Simulation summary

RhTi<sub>7</sub> (space group Immm, #71), (100) face, film thickness 7.7 Å; LDA (remark: doubtful: it includes the strain energy of another functional's geometry); specific surface energy 2.40 J/m²
vacancy-ordered double perovskite Rb2PdBr6 (space group Fm-3m); r2SCAN; average volume per atom 32.0 Å^3/atom [observed: volume = 27.94 Å³/atom (diffraction)]
IrO<sub>6</sub>Sc<sub>3</sub> (space group R-3, #148), neutral Ir vacancy (V<sub>Ir</sub>) (site 2 of 2), calculated in a cell of 40 atoms; PBEsol (remark: doubtful: two programs disagree under PBEsol); net spin magnetisation per cell 3 μ_B
GeRhY (space group Pnma, #62), neutral H interstitial (H<sub>i</sub>), 24 atoms per supercell, pure elements as reference; LDA (remark: doubtful: it includes the strain energy of another functional's geometry); formation enthalpy -0.50 eV
AsGeLa<sub>2</sub>Ni<sub>2</sub> (space group P-6m2, #187), Ge-site Si (Si<sub>Ge</sub>), on 1 of 4 sublattice sites; HSE06; substitutional energy 0.08 eV
InZr<sub>3</sub> (space group P6<sub>3</sub>/mmc, #194); MACE-MPA-0 (machine-learned potential); compression modulus 98 GPa
RuS (space group P4/nmm, #129); rVV10; average volume per atom 18.7 Å^3/atom
Ni<sub>3</sub>Pd (space group R-3m, #166), (10-10) face, film thickness 3.7 Å; HSE06 (remark: doubtful: it includes the strain energy of another functional's geometry); specific surface energy 1.61 J/m²